Simulation summary

compound; symmetry; case; method; remark; result; measured
CaPbCl4; R-3m; 2 + 2 superlattice; DFT (PBEsol); -; "mass density 4.147 g/cm3; average nearest-neighbor distance 2.882 Å; unit-cell parameter a 4.803 Å; lattice constant c 46.79 Å; mean separation ⟨d⟩ between calcium and its 8 closest neighbors 2.890 Å; mean separation ⟨d⟩ between lead and its 8 closest neighbors 2.982 Å"; -
rhombohedral Na2TaNbO6; R3; -; DFT (r2SCAN); -; "mass density 5.813 g/cm3; average nearest-neighbor distance 2.006 Å; unit-cell parameter a 5.481 Å; lattice constant c 13.70 Å; mean separation ⟨d⟩ between sodium and its 6 closest neighbors 2.465 Å"; -
zinc-blende AlAs; F-43m; -; DFT (PBEsol); -; "mass density 3.691 g/cm3; average nearest-neighbor distance 2.460 Å; unit-cell parameter a 5.681 Å; mean separation ⟨d⟩ between arsenic and its 4 closest neighbors 2.460 Å"; density = 3.7 g/cm³ (zincblende, 298 K), a = 5.661 Å (cubic, 300 K)
orthorhombic Ti2SiPb; Pmmm; -; DFT (PBE); doubtful: the cell's symmetry or starting geometry may have kept it from a lower structure; "mass density 7.515 g/cm3; average nearest-neighbor distance 2.777 Å; unit-cell parameter a 3.871 Å; cell length b 3.982 Å; lattice constant c 4.745 Å; mean separation ⟨d⟩ between lead and its 12 closest neighbors 2.979 Å"; -
AlGaPAs; P-4m2; 2 + 2 superlattice; DFT (PBEsol); -; "mass density 3.912 g/cm3; average nearest-neighbor distance 2.394 Å; unit-cell parameter a 3.934 Å; lattice constant c 11.12 Å; mean separation ⟨d⟩ between gallium and its 4 closest neighbors 2.406 Å; mean separation ⟨d⟩ between aluminum and its 4 closest neighbors 2.411 Å"; -
trigonal HfZrS2Se2; P3m1; 1/1 superlattice; PBE+D3(BJ); -; "mass density 5.922 g/cm3; average nearest-neighbor distance 2.589 Å; unit-cell parameter a 3.672 Å; lattice constant c 11.81 Å; mean separation ⟨d⟩ between hafnium and its 6 closest neighbors 2.604 Å; mean separation ⟨d⟩ between zirconium and its 6 closest neighbors 2.619 Å"; -
tetragonal WCo2Al; P4/mmm; -; DFT (PBE); -; "mass density 10.78 g/cm3; average nearest-neighbor distance 2.550 Å; unit-cell parameter a 4.314 Å; lattice constant c 2.722 Å; mean separation ⟨d⟩ between tungsten and its 8 closest neighbors 2.550 Å"; -
infinite-layer SrCoO2; -; -; DFT (PBE); -; "mass density 5.564 g/cm3; average nearest-neighbor distance 2.104 Å; unit-cell parameter a 3.856 Å; lattice constant c 3.585 Å; mean separation ⟨d⟩ between strontium and its 8 closest neighbors 2.632 Å"; -
tetragonal Zr2HfCN2; I4/mmm; -; DFT (PBE); -; "mass density 9.034 g/cm3; average nearest-neighbor distance 2.293 Å; unit-cell parameter a 3.258 Å; lattice constant c 13.89 Å; mean separation ⟨d⟩ between zirconium and its 6 closest neighbors 2.308 Å"; -
WMoP2Sb2; Cm; -; DFT (r2SCAN); -; "mass density 8.890 g/cm3; average nearest-neighbor distance 2.486 Å; unit-cell parameter a 12.13 Å; cell length b 3.240 Å; lattice constant c 5.566 Å; cell angle beta (conventional cell) 91.35 deg"; -
tetragonal Li2Cu2TiS4; I-42m; 1/1 superlattice; DFT (PBE); -; "mass density 3.153 g/cm3; average nearest-neighbor distance 2.334 Å; unit-cell parameter a 5.702 Å; lattice constant c 10.27 Å; mean separation ⟨d⟩ between copper and its 4 closest neighbors 2.377 Å; mean separation ⟨d⟩ between lithium and its 4 closest neighbors 2.420 Å"; -
rhombohedral WTeO6; R32; 2/2 superlattice; DFT (PBEsol); -; "mass density 6.894 g/cm3; average nearest-neighbor distance 1.908 Å; unit-cell parameter a 5.088 Å; lattice constant c 26.27 Å; mean separation ⟨d⟩ between tellurium and its 6 closest neighbors 1.925 Å; mean separation ⟨d⟩ between tungsten and its 6 closest neighbors 1.899 Å"; -
Cd2ZnHgS2Se2; R3m; 2 + 2 superlattice; DFT (PBE); -; "mass density 5.568 g/cm3; average nearest-neighbor distance 2.526 Å; unit-cell parameter a 4.214 Å; lattice constant c 82.96 Å; mean separation ⟨d⟩ between mercury and its 4 closest neighbors 2.642 Å; mean separation ⟨d⟩ between zinc and its 4 closest neighbors 2.499 Å"; -
TaNbW2S4Se4; Pm; 1 + 1 superlattice; r2SCAN+D3(BJ); -; "mass density 7.504 g/cm3; average nearest-neighbor distance 2.460 Å; unit-cell parameter a 5.745 Å; cell length b 3.318 Å; lattice constant c 12.80 Å; cell angle beta (conventional cell) 100.1 deg"; -
PtRuNi2Si2Ge2; Pm; 1 + 1 superlattice; DFT (PBE); -; "mass density 8.998 g/cm3; average nearest-neighbor distance 2.382 Å; unit-cell parameter a 5.535 Å; cell length b 3.286 Å; lattice constant c 6.239 Å; cell angle beta (conventional cell) 90.38 deg"; -
rhombohedral BiScO3; R3m; -; DFT (PBEsol); -; "mass density 6.936 g/cm3; average nearest-neighbor distance 2.048 Å; unit-cell parameter a 5.815 Å; lattice constant c 7.405 Å; mean separation ⟨d⟩ between scandium and its 6 closest neighbors 2.109 Å"; -
monoclinic HfSiO4; P21/c; -; DFT (PBE); -; "mass density 7.258 g/cm3; average nearest-neighbor distance 1.847 Å; unit-cell parameter a 5.370 Å; cell length b 4.610 Å; lattice constant c 5.356 Å; cell angle beta (conventional cell) 111.0 deg"; HfSiO4 (phase not stated): density = 6.97 g/cm³
orthorhombic TaV; Cmmm; 3/3 superlattice; DFT (PBE); -; "mass density 12.05 g/cm3; average nearest-neighbor distance 2.607 Å; unit-cell parameter a 3.211 Å; cell length b 4.584 Å; lattice constant c 13.02 Å; mean separation ⟨d⟩ between vanadium and its 8 closest neighbors 2.676 Å"; -
BaSrCd4As4; P-3m1; 1 + 1 superlattice; DFT (r2SCAN); -; "mass density 6.026 g/cm3; average nearest-neighbor distance 2.846 Å; unit-cell parameter a 4.517 Å; lattice constant c 15.19 Å; mean separation ⟨d⟩ between barium and its 6 closest neighbors 3.317 Å; mean separation ⟨d⟩ between strontium and its 6 closest neighbors 3.205 Å"; -
monoclinic CuRuRhNiAl4; Pm; 2/2 superlattice; DFT (r2SCAN); -; "mass density 7.023 g/cm3; average nearest-neighbor distance 2.527 Å; unit-cell parameter a 8.272 Å; cell length b 2.984 Å; lattice constant c 8.317 Å; cell angle beta (conventional cell) 90.47 deg"; -
monoclinic NbPbSi2C2Sn2; Pm; 2/2 superlattice; DFT (PBEsol); -; "mass density 7.333 g/cm3; average nearest-neighbor distance 2.183 Å; unit-cell parameter a 9.158 Å; cell length b 3.148 Å; lattice constant c 9.789 Å; cell angle beta (conventional cell) 97.54 deg"; -
hexagonal TaWSe2S2; P-6m2; 2/2 superlattice; rev-vdW-DF2; -; "mass density 8.155 g/cm3; average nearest-neighbor distance 2.511 Å; unit-cell parameter a 3.310 Å; lattice constant c 12.59 Å; mean separation ⟨d⟩ between sulfur and its 3 closest neighbors 2.474 Å; mean separation ⟨d⟩ between selenium and its 3 closest neighbors 2.547 Å"; -
rhombohedral In2Al2PAs3; R3m; -; DFT (PBE); -; "mass density 4.365 g/cm3; average nearest-neighbor distance 2.511 Å; unit-cell parameter a 4.164 Å; lattice constant c 40.99 Å; mean separation ⟨d⟩ between aluminum and its 4 closest neighbors 2.499 Å"; -
trigonal Hg4TeSSe2; P3m1; 2/2 superlattice; DFT (PBEsol); -; "mass density 7.887 g/cm3; average nearest-neighbor distance 2.640 Å; unit-cell parameter a 4.364 Å; lattice constant c 28.59 Å; mean separation ⟨d⟩ between sulfur and its 4 closest neighbors 2.601 Å; mean separation ⟨d⟩ between tellurium and its 4 closest neighbors 2.779 Å"; -
orthorhombic HfTiSi2O8; Cmmm; 2/2 superlattice; DFT (PBE); -; "mass density 5.701 g/cm3; average nearest-neighbor distance 1.853 Å; unit-cell parameter a 6.360 Å; cell length b 6.496 Å; lattice constant c 11.58 Å; mean separation ⟨d⟩ between titanium and its 6 closest neighbors 1.974 Å"; -
trigonal CdMgSSe; P3m1; -; DFT (PBEsol); -; "mass density 4.050 g/cm3; average nearest-neighbor distance 2.497 Å; unit-cell parameter a 4.173 Å; lattice constant c 6.737 Å; mean separation ⟨d⟩ between magnesium and its 4 closest neighbors 2.526 Å"; -
triclinic PdPtAs4; P-1; 1/1 superlattice; DFT (PBEsol); -; "mass density 8.554 g/cm3; average nearest-neighbor distance 2.422 Å; unit-cell parameter a 4.693 Å; cell length b 4.725 Å; lattice constant c 6.149 Å; mean separation ⟨d⟩ between palladium and its 4 closest neighbors 2.422 Å"; -
LaGe2; P6/mmm; -; DFT-LDA; -; "mass density 6.936 g/cm3; average nearest-neighbor distance 2.764 Å; unit-cell parameter a 4.360 Å; lattice constant c 4.133 Å; mean separation ⟨d⟩ between lanthanum and its 12 closest neighbors 3.257 Å"; LaGe2 (α-ThSi2 type, I41/amd): density = 7.059 g/cm³ (pycnometric)
rhombohedral BiFeO3; R3c; -; DFT (PBEsol); not the ground state; "mass density 9.023 g/cm3; average nearest-neighbor distance 2.030 Å; unit-cell parameter a 5.459 Å; lattice constant c 13.38 Å; mean separation ⟨d⟩ between iron and its 6 closest neighbors 1.964 Å"; density = 8.33 g/cm³ (rhombohedral R3c, powder, X-ray density, XRD Rietveld), a = 5.578, c = 13.862 Å (rhombohedral, powder, XRD Rietveld)
PdNiTe2Se2; P2/m; 1 + 1 superlattice; DFT (PBEsol); -; "mass density 7.669 g/cm3; average nearest-neighbor distance 2.468 Å; unit-cell parameter a 4.979 Å; cell length b 3.790 Å; lattice constant c 6.642 Å; cell angle beta (conventional cell) 92.66 deg"; -
HfCl4; P2/c; -; r2SCAN+D3(BJ); -; "mass density 3.963 g/cm3; average nearest-neighbor distance 2.368 Å; unit-cell parameter a 6.287 Å; cell length b 7.318 Å; lattice constant c 6.169 Å; cell angle beta (conventional cell) 109.0 deg"; density = 3.9 g/cm³, a = 6.327, b = 7.377, c = 6.2 Å (diffraction, on the paper's own axes)
triclinic HfSnCl8; P-1; 2/2 superlattice; r2SCAN+D3(BJ); -; "mass density 3.605 g/cm3; average nearest-neighbor distance 2.380 Å; unit-cell parameter a 6.302 Å; cell length b 7.268 Å; lattice constant c 11.91 Å; mean separation ⟨d⟩ between tin and its 6 closest neighbors 2.474 Å"; -